First-principles data

Task: estimate the EAM (force field) result for tetragonal Fe4Mo (I4/m).
Answer: volume 12.4 Å³/atom

When ZrAl3 (I4/mmm) is measured, the volume is 17.28 Å³/atom (diffraction).
Task: estimate the r²SCAN result for L12 zirconium trialuminide.
Answer: volume 17.0 Å³/atom

Task: estimate the SevenNet-l3i5 (machine-learned potential) result for LaSeO (Cmce).
Answer: volume 21.1 Å³/atom

Q: What does PET-OMAD-S (machine-learned potential) give for monoclinic Ga3AlP2Sb2 (Pm)?
A: The volume is 24.0 Å³/atom.